DFT results

| compound | symmetry | system | method | remark | computed band gap [eV] | lab value |
|---|---|---|---|---|---|---|
| AlB4N5 | #119 | (100) biaxial strain, ε_∥ = -1.5%, ε_⊥ = 0 | HSE06 | - | 4.58 | - |
| GaFe2U2 | #127 | - | r2SCAN | - | 0.00 | - |
| Li4Si2S5O | Cm | - | HSE06 | - | 2.24 | - |
| Mn3Si | #194 | - | SCAN+rVV10 | not the ground state | 0.00 | Mn3Si (Fm-3m): band gap = 0 eV (a metal, no gap) |
| Ca3Se2S | #6 | - | HSE06 | - | 3.38 | - |
| Nb2NiO6 | #65 | - | HSE06 | not the ground state | 2.87 | Nb2NiO6 (columbite-type orthorhombic, Pbcn): band gap = 2.2 eV |
| HgPbSe | P3m1 | on the lattice of HgSnSe | HSE06 | - | 0.00 | - |
| SnPdCuAg | #47 | - | HSE06 | - | 0.00 | - |
| Mg2YAsO6 | R3 | R3 order with 100% unlike pairs | LDA | - | 3.80 | - |
| C8H16N2O8S2 | #2 | at 6 GPa | DD-RSH-CAM | - | 6.20 | - |
| MnCuNaSe2 | #8 | -1.6% (001) biaxial strain | HSE06 | - | 1.73 | - |
| MoPF6 | #148 | - | mBJ | - | 3.12 | - |
| Al4In2As3P3 | #156 | (0001) biaxial strain, ε_∥ = +1.5%, ε_⊥ = 0 | GLLB-SC | - | 1.86 | - |
| D022 Al3V | - | - | HSE06 | - | 0.00 | - |
| AgMg2O6I | #146 | R3 ordering, 100% unlike pairs | HSE06 | - | 2.35 | - |
| Au3Co | #139 | - | HISS | not the ground state | 0.00 | - |
| AlRbSe2O8 | #164 | - | B1WC | - | 4.80 | - |
| HfTiCo2B6 | C2/m | at 5 GPa | r2SCAN | - | 0.00 | - |
| PtCoNi14 | Amm2 | - | r2SCAN+rVV10 | - | 0.00 | - |
| Co2Au2TeO6 | #12 | +3% (010) biaxial strain | PBEsol | - | 0.00 | - |
| Co5Zr | #216 | - | HSE06 | - | 0.00 | - |
| AgSbAs | #198 | at 1 GPa | HSE06 | - | 0.00 | - |
| GaIn3As3P | #123 | +2.4% (001) biaxial strain | mTASK | - | 0.00 | - |
| Co4Ir3 | #44 | - | HSE06 | not the ground state | 0.00 | - |
| Cd2Pb2SSe3 | #8 | - | sX-LDA | - | 0.88 | - |
| Pb3SnS4 | C2/c | -1.5% uniaxial strain along [001], other dimensions held | HSE03 | - | 0.22 | - |
| chalcopyrite InAgSe2 | #122 | +0.5% (110) biaxial strain | PBE0 | - | 1.57 | unstrained InAgSe2 (I-42d): band gap = 1.2 eV |
| NaHgF3 | R3c | - | HSE06 | - | 3.31 | - |
| Ge3Sn3Si2 | #8 | +1% (001) biaxial strain | HSE06 | - | 0.65 | - |
| Al2Sr3O6 | #139 | - | MS0 | - | 2.63 | Al2Sr3O6 (Pa-3): band gap = 6.3 eV |
| BiMoN3 | Ama2 | - | DD-r2SCANH | - | 1.20 | - |
| HgCoF2 | #166 | parallel magnetic moments | HSE06 | - | 0.00 | - |